crystal & space group & system & measured & theory & result \\
\hline
cubic ScMg2Zn & F-43m, #216 & - & - & r2SCAN & atomic volume 19.6 A^3/atom \\
orthorhombic Sc3OsC4 & Immm, #71 & - & volume = 11.51 Å³/atom (293 K, diffraction) & r2SCAN+rVV10 & atomic volume 11.4 A^3/atom \\
Sc2HfN3 & P-3m1 & (10-12) surface & - & the study of adsorption in HSE06 (starting from r2SCAN's structures) & hydrogen adsorption energy calculated with the HSE06 hybrid functional -0.33 eV; sulfur adsorption energy calculated with the HSE06 hybrid functional -1.24 eV; E_ads(H) − E_ads(S) (HSE06) 0.91 eV \\
monoclinic Pb15FeS48 & Cm, #8 & (100) facet & - & r2SCAN+rVV10 & surface formation energy 0.26 J m⁻² \\